Simulation summary

formula; space group; functional; result; observed
B2 MgAg; Pm-3m; PBE; cell volume per atom 19 Å^3/atom; volume 18.16 Å³/atom (diffraction)
hexagonal LiOsPt2; P-6m2; PBEsol; electrical resistivity of a square nanowire 8 nm wide at room temperature 11.5 μΩ·cm; -